Computed values

compound, space group, system, theory, result, observed
Mo4S2Se3Te3, P1, "Sb_Te center (site 2 of 3), 1 in 6", HSE06+D3(BJ), calculated maximum gap around the Fermi energy 0.551 eV; calculated energy gap between occupied and unoccupied states 0.000 eV, -
InGaZnO4 (indium gallium zinc oxide), R3m, "Li_Ga center, 1 in 7", r2SCAN0, calculated maximum gap around the Fermi energy 2.481 eV; calculated energy gap between occupied and unoccupied states 0.978 eV; net magnetic moment of the simulation cell (spin only) 2 μ_B; highest spin magnetic moment among all atomic sites 0.431 μ_B, "undoped InGaZnO4 (R-3m): band gap = 3.27 eV (powder, optical gap)"